Calculated properties

Formula, Space group, Case, Method, Remark, Result, measured
cubic PbHfO3, Pm-3m, started as Pmmm, DFT-PBE, -, ρ_calc 10.06 g/cm^3; average nearest-neighbor distance ⟨dNN⟩ 2.248 Å; cell length a 4.153 Å; shortest Pb–X distance (X any atom) 2.936 Å, -
skutterudite BaFe4Sb12, -, -, DFT-PBE, -, magnetic moment 0.11 μB/atom, -
ordered In0.75Al0.25N, No. 6, -, DFT-r2SCAN, -, cell length a 5.557 Å; unit cell dimension b 3.418 Å; c 5.973 Å; ρ_calc 6.256 g/cm^3; average nearest-neighbor distance ⟨dNN⟩ 2.021 Å; angle between the a and c axes of the conventional cell 90.24 degrees, -
ordered InP0.875As0.125, No. 146, -2.4% uniaxial strain along [0001], PBE+D3, -, average volume per atom 23.9 Å³ per atom, -
GeTiCSn, No. 25, -, DFT-PBE, -, theoretical electronic band gap 0.00 eV, -
AuCuPb4Sn4, C2, -, DFT-PBE, -, enthalpy of formation 0.00 eV atom⁻¹, -
Zr2CS MAX phase, P63/mmc, at 7.5 GPa, MACE-MPA-0 (machine-learned potential), -, average volume per atom 14.9 Å³ per atom, Zr2CS (P63/mmc) at ambient pressure: volume 15.12 Å³/atom (diffraction)
cubic InAs, No. 216, -3% biaxial strain in the (001) plane, GFN1-xTB (tight binding), -, strain energy 7.204 meV/atom; mean in-plane normal stress in the tension-positive convention -1.415 GPa, -
cubic perovskite KNbO3, -, -, LAK, -, average volume per atom 13.3 Å³ per atom, KNbO3 (P4mm): volume 12.98 Å³/atom (diffraction)
Ruddlesden-Popper Sr2SnO4, I4/mmm, -2.4% biaxial strain in the (100) plane, rigid-ion Morse (force field), -, average volume per atom 14.5 Å³ per atom, -
BC2N, No. 25, -, PBE+D3, doubtful: it includes the strain energy of another functional's geometry, enthalpy of formation -0.21 eV atom⁻¹, -
Dy3Ni6Si2, No. 229, -, DFT-PBE, -, enthalpy of formation -0.66 eV atom⁻¹, -